## O2 Si1 (P1, no. 1), (001) plane strained biaxially by +1%
LDA results
calculated min. direct gap: 6.652 eV
experiment: unstrained O2 Si1 (P42/mnm): optical gap 8.75 eV (single crystal, 290 K, optical absorption threshold)

## Ni1 Pt1 Si4 Zr2 (Pm, no. 6)
PBE results
a-axis lattice constant: 5.306 angstrom
cell length b: 3.976 angstrom
lattice constant c: 5.790 angstrom
mass per unit volume: 7.458 g/cm³
mean NN distance: 2.526 angstrom
β (conventional cell): 90.90 degrees

## K2PtSeS (Pmmm)
PBE results
lowest Γ-point phonon frequency excluding acoustic modes (imaginary reported as negative): 33.46 1/cm

## cubic BN, (001) plane strained biaxially by +2%
PBE results
strain energy: 12.32 meV atom⁻¹
average in-plane stress (σ_xx + σ_yy)/2 (tensile > 0): 16.27 GPa

## MoWSSe3 (P3m1)
GFN1-xTB (tight binding) results
cell volume per atom: 19 A^3/atom

## 1T-TaS₂, under uniaxial strain of -0.5% in the [1-100] direction
PBE+D3(BJ) results
remark: without LO-TO splitting
ω_max(Γ): 377 1/cm
experiment: unstrained TaS2 (2H, P63/mmc): highest zone-centre phonon 404 cm⁻¹ (single crystal, 300 K, Raman spectroscopy)

## La2 O2 Te1 (I4/mmm, no. 139), (001) plane strained biaxially by -1%
PET-OMat-S (machine-learned potential) results
cell volume per atom: 22 A^3/atom
experiment: unstrained La2 O2 Te1 (I4/mmm): volume 22.13 Å³/atom (diffraction)

## Ge1 Sc2 Te4, 2D slab
HSE06 results
E_vac − E_CBM: 4.2 eV

## Ti3 W4 (I4mm, no. 107)
PBEsol results
enthalpy of formation: 0.2 eV atom⁻¹

## wurtz-stannite Li₂CdSnS₄, (010) plane strained biaxially by +3%
revPBE results
calculated E_gap: 1.9 eV
experiment: unstrained Li2CdSnS4 (orthorhombic, Pmn21): band gap 3.26 eV

## Ga4 S3 Se1 (P3m1, no. 156), +1.5% equibiaxial strain in (0001), other strain components zero
r2SCAN+D3(BJ) results
harmonic mean of the directional hole effective masses: 0.433 m0
strain energy: 4.024 meV atom⁻¹
average in-plane stress (σ_xx + σ_yy)/2 (tensile > 0): 2.099 GPa

## Co1 F1 O3 Se1 (P2₁/c, no. 14)
PBE+U results
a-axis lattice constant: 4.932 angstrom
cell length b: 5.284 angstrom
lattice constant c: 12.50 angstrom
β (conventional cell): 107.0 degrees